Computed values

gamma-TiCu (P4/nmm), -3% biaxial strain in the (110) plane
functional: EAM (force field)
atomic volume: 14 A^3/atom
expt.: unstrained TiCu (P4/nmm): volume 14.22 Å³/atom (diffraction)

La2S2Se (Immm)
functional: PET-OMAD-S (machine-learned potential)
atomic volume: 33 A^3/atom

NiAs-type baria, started as P63/mmc
functional: PET-OMAD-S (machine-learned potential)
remark: without LO-TO splitting
highest phonon wavenumber at q = 0 (without LO–TO splitting): 416 cm⁻¹
expt.: BaO (Fm-3m): highest zone-centre phonon 146 cm⁻¹ (infrared TO mode)

beta-cristobalite silicon(IV) oxide (I4̄2d, tetragonal)
functional: PET-OMat-S+D3(BJ) (machine-learned potential)
remark: without LO-TO splitting
highest phonon wavenumber at q = 0 (without LO–TO splitting): 1082 cm⁻¹
expt.: SiO2 (rutile (stishovite), P42/mnm): highest zone-centre phonon 967 cm⁻¹ (Raman scattering)

BaScCuTe3 (P21/m)
functional: HSE06
theoretical Eg (direct): 0.866 eV

cubic inverse perovskite Ca₃GeO, +1.5% uniaxial strain along [001], other dimensions held
functional: BEEF-vdW
lowest Γ-point phonon frequency excluding acoustic modes (imaginary reported as negative): 79.96 cm⁻¹

Li₂CdGeSe₂Te₂ (Fmm2, orthorhombic)
functional: HSE06
theoretical Eg (direct): 1.424 eV

La₃Al₂ (Immm, orthorhombic)
functional: PBEsol
polycrystalline longitudinal sound velocity: 3.887 km/s
polycrystalline shear wave velocity: 2.169 km/s
θD from the mean sound velocity: 237.3 K